DFT results

PET-OMAD-S (machine-learned potential) run on Ga2NP (Cm), +1% uniaxial deformation along [001] finished: strain energy Es = 0.763 meV/atom, tension-positive uniaxial stress = 1.567 GPa
GW (G0W0 from PBE) run on zinc-blende CdS (F-43m) finished: theoretical band gap = 1.93 eV; vs experiment: band gap = 2.42 eV (sphalerite, 298 K)
PBE run on BaSrCuO3 (Imm2), +1% biaxial strain in the (001) plane finished: longest O–neighbour distance in the first coordination sphere = 2.071 Å, ε⊥ (normal to the (001) plane) = -0.725 %
PBEsol run on NbCoAl2 (P4/mmm) finished: length of lattice vector a = 3.839 Å, c-axis length = 3.824 Å, D_calc = 6.064 g/cm³, avg. NN distance rNN = 2.709 Å, shortest Al–neighbor distance in the first coordination shell = 2.709 Å, longest Al–neighbour distance in the first coordination sphere = 2.714 Å
PBE run on AlVO3 (R3c) finished: magnetic moment = 0.40 μB per atom
PBE run on MnCo2Ge (Fm-3m) finished: density of states within about 0.2 eV of the Fermi energy = 0.329 states/eV per atom, average Fermi velocity = 5.017 10⁵ m/s, spin polarization P close to the Fermi level = 96.03 %, largest local magnetic moment (spin contribution) = 3.055 μ_B; vs experiment: ordered moment = 3.25 μB (for Mn, XMCD)
PBE run on rock-salt ZrN (Fm-3m) finished: density of states within about 0.2 eV of the Fermi energy = 0.336 states/eV per atom, average Fermi velocity = 10.11 10⁵ m/s, Hill shear modulus = 155.0 GPa, Young's modulus E in the Hill approximation = 386.1 GPa, C11 = 543.1 GPa, C12 = 107.2 GPa; vs experiment: shear modulus = 159 GPa (NaCl type), Young's modulus = 510 GPa (fcc), C11 = 471 GPa (rock salt), C12 = 88 GPa (rock salt)
r2SCAN run on SnGe (P63mc) finished: bulk modulus B = 55 GPa